Simulation summary

formula  space group  case  functional  remark  result  measured
Rh2FeS4  P-1, no. 2  uniaxial [001] strain of +2%, laterally clamped  DFT-PBEsol  -  DOS within ~0.4 eV of E_F 0.534 states/eV per atom; max. atomic spin moment m_s 1.162 μB; strain energy E_s 2.652 meV per atom; applied uniaxial stress (σ > 0 for tension) 3.139 GPa  -
Sn3In3Au4Sb2  R3m, no. 160  biaxially strained by +1% in the (0001) plane, cell otherwise fixed  OFR2  -  DOS within ~0.4 eV of E_F 0.443 states/eV per atom  -
SnHfSe2Te2  Pm, no. 6  -1% equibiaxial strain in (001)  rev-vdW-DF2  -  DOS within ~0.4 eV of E_F 0.345 states/eV per atom; strain energy E_s 1.738 meV per atom; mean in-plane stress (negative in compression) -0.944 GPa  -
Mo2Y5Se12  C2/m, no. 12  -  DFT (r2SCAN)  -  DOS within ~0.4 eV of E_F 0.339 states/eV per atom  -
Ni2WSi3  Pmc2_1, no. 26  -0.75% equibiaxial strain in (100)  optB88-vdW  -  DOS within ~0.4 eV of E_F 0.244 states/eV per atom  -
Zn10PdNi  Imm2, no. 44  -  DFT (LDA)  -  DOS within ~0.4 eV of E_F 0.284 states/eV per atom  -
Pt2GeSn  Pmma, no. 51  -  HSE12  -  DOS within ~0.4 eV of E_F 0.305 states/eV per atom  -
ZrSc4O  C2/c, no. 15  -  DFT (r2SCAN)  -  DOS within ~0.4 eV of E_F 1.058 states/eV per atom  -
CoMn3  P-4m2, no. 115  -  BEEF-vdW  -  DOS within ~0.4 eV of E_F 1.170 states/eV per atom; max. atomic spin moment m_s 1.243 μB  -
SnNbTi2S8  P2/m, no. 10  with the lattice vectors of Hf2NbSnS8  optB88-vdW  -  DOS within ~0.4 eV of E_F 0.380 states/eV per atom  -
NbSn2TiTe8  P3m1, no. 156  -  HSE06+D3(BJ)  -  DOS within ~0.4 eV of E_F 0.422 states/eV per atom  -
C6H12AgN2O8  P-1, no. 2  +2.4% equibiaxial strain in (001)  rVV10  -  DOS within ~0.4 eV of E_F 0.097 states/eV per atom; strain energy E_s 0.965 meV per atom; mean in-plane stress (negative in compression) 0.700 GPa  -
C10H8Cl2AgI2N2  P-1, no. 2  -2.4% equibiaxial strain in (001)  HSE06+D3(BJ)  -  DOS within ~0.4 eV of E_F 0.099 states/eV per atom; strain energy E_s 1.299 meV per atom; mean in-plane stress (negative in compression) -0.702 GPa  -
SnAl2SrBa2Se9  P-3m1, no. 164  -  hybrid DFT (HSE06)  -  DOS within ~0.4 eV of E_F 0.453 states/eV per atom  -
Pb8AgCuAu2Ni4  C2/m, no. 12  under 3 GPa  DFT-PBEsol  -  DOS within ~0.4 eV of E_F 0.522 states/eV per atom  -
InNi8Ca3  R3m, no. 160  under 5 GPa  DFT-PBEsol  -  DOS within ~0.4 eV of E_F 0.808 states/eV per atom  -
Zn2Sn4S3Se3  C2/m, no. 12  with the lattice vectors of Pb4Zn2S3Se3  SOGGA  -  DOS within ~0.4 eV of E_F 0.125 states/eV per atom  -
Co4Hf3Ge4  Immm, no. 71  -  DFT-PBEsol  -  DOS within ~0.4 eV of E_F 0.685 states/eV per atom; G_H 96.37 GPa; modulus of elasticity (Hill average) 246.7 GPa; VRH Poisson's ratio 0.280; longitudinal sound velocity v_l (polycrystalline) 5.303 km s⁻¹; transverse wave speed c_T in a polycrystalline solid 2.931 km s⁻¹  -
Bi2MnCa3O9  P-3m1, no. 164  -  HSEsol  -  DOS within ~0.4 eV of E_F 0.068 states/eV per atom; spin polarization P close to the Fermi level 10.35 %; max. atomic spin moment m_s 3.017 μB  -
Mn4Ti6ZrHf  I4/mmm, no. 139  under 15 GPa  hybrid DFT (HSE06)  doubtful: the average over energy may be far from the value at the Fermi level itself, and can even change the other way  DOS within ~0.4 eV of E_F 0.589 states/eV per atom  -
Hf3NbO8  Cmmm  -  DFT (r2SCAN)  doubtful: a missing or small moment may come from starting with too little spin, or none  DOS within ~0.4 eV of E_F 0.410 states/eV per atom  -
Pt5Pd3Fe  Imm2, no. 44  ferromagnetically ordered  DFT-PBEsol  -  DOS within ~0.4 eV of E_F 1.028 states/eV per atom; spin polarization P close to the Fermi level -5.50 %; max. atomic spin moment m_s 3.311 μB  -
Co6Hf3B3Si2Ge  Fmm2, no. 42  -2.25% equibiaxial strain in (001)  DFT (r2SCAN)  -  DOS within ~0.4 eV of E_F 0.443 states/eV per atom; strain energy E_s 15.78 meV per atom; mean in-plane stress (negative in compression) -9.882 GPa  -
La4Bi3Te  P2/c  -  hybrid DFT (HSE06)  -  DOS within ~0.4 eV of E_F 0.279 states/eV per atom  -
CrHf2Si2  C2/m, no. 12  ferromagnetically ordered  r2SCAN+rVV10  -  DOS within ~0.4 eV of E_F 0.521 states/eV per atom; spin polarization P close to the Fermi level -1.49 %; max. atomic spin moment m_s 1.973 μB  -
SnCo2Sc  Pm-3m, no. 221  -  DFT (r2SCAN)  -  DOS within ~0.4 eV of E_F 0.468 states/eV per atom; spin polarization P close to the Fermi level -5.05 %; max. atomic spin moment m_s 1.094 μB  SnCo2Sc (Fm-3m): ordered moment = 0.55 μB (for Co, magnetization at 5 K)
In3Ni2Mn  P4/mmm, no. 123  -  hybrid DFT (HSE06)  -  DOS within ~0.4 eV of E_F 0.296 states/eV per atom; max. atomic spin moment m_s 4.383 μB  -
Al2Ta4CN  P-31m, no. 162  -  v2-sregTM  -  DOS within ~0.4 eV of E_F 0.354 states/eV per atom  -
AuZnAg8La10  I4/mmm, no. 139  -  BEEF-vdW  -  DOS within ~0.4 eV of E_F 1.179 states/eV per atom  -
AlCr3N2  P6_3/mmc, no. 194  -  DFT (LDA)  -  DOS within ~0.4 eV of E_F 1.024 states/eV per atom; spin polarization P close to the Fermi level 36.16 %; max. atomic spin moment m_s 2.069 μB  -
Zr2MnRh  P4/mmm  P4/mmm order with 33% unlike pairs  r2SCAN-L  -  DOS within ~0.4 eV of E_F 0.460 states/eV per atom  -
USb2  P4/nmm  +1% uniaxial strain along [100]  WC  -  DOS within ~0.4 eV of E_F 2.154 states/eV per atom; max. atomic spin moment m_s 1.785 μB  unstrained USb2 (P4/nmm): ordered moment = 1.88 μB (for U)